DFT results

Compound, Symmetry, Theory, Shear modulus [GPa], Young's modulus [GPa], experimental value
antiperovskite Sc3PbB, -, r²SCAN, 72, 168, -
Na2In3Ge, Cm, r²SCAN, 16, 41, -
fayalite (Fe2SiO4), -, r²SCAN+U, 46, 124, "shear modulus 50.9 GPa (ultrasonic resonance), Young's modulus 141 GPa (296 K, from the bulk modulus and Poisson's ratio measured by Chung)"
Y3Zr2Sb3, P6_3/mcm, r²SCAN+rVV10, 53, 132, -
Sb2S, P-3m1, r²SCAN+D4, 20, 50, -
Cu5Au4Al, P-1, r²SCAN, 36, 99, -
Ta2Co6B, Fm-3m, r²SCAN, 118, 304, -
TaV2C, Cmcm, r²SCAN, 104, 270, -
InZr3N2, P6_3/mmc, PBEsol, 98, 246, -
Sc4GeTe3, R3m, r²SCAN+rVV10, 44, 108, -
Sc4GaTe3, P2/c, r²SCAN+rVV10, 41, 101, -
ZnIn2SeS3, P1, r²SCAN, 20, 52, -
KY(SeO3)2, Pnma, r²SCAN, 19, 48, -
Zr5GeSb3, P63/mcm, r²SCAN, 71, 177, -
HoCoGe3, Cmmm, r²SCAN, 61, 155, -
PbSi3, P-4m2, r²SCAN+rVV10, 43, 108, -
NaGdTi2O6, Pmn2_1, r²SCAN+U, 91, 232, -
ZnGa3ON3, P1, r²SCAN, 91, 235, -
Ti2AlC MAX phase, P63/mmc, r²SCAN, 124, 289, "shear modulus 118.8 GPa (polycrystal, 298 K, resonant ultrasound spectroscopy), Young's modulus 277.6 GPa (300 K, resonant ultrasound spectroscopy)"
Ga3AlP4, I-42m, r²SCAN+rVV10, 56, 139, -
BaLaF5, P21/c, r²SCAN, 29, 76, -
Pr2C2H, C2/m, r²SCAN, 25, 66, -
Ca6SnO8, Fm-3m, r²SCAN, 71, 174, -
GdIrSi3, I4mm, r²SCAN, 68, 175, -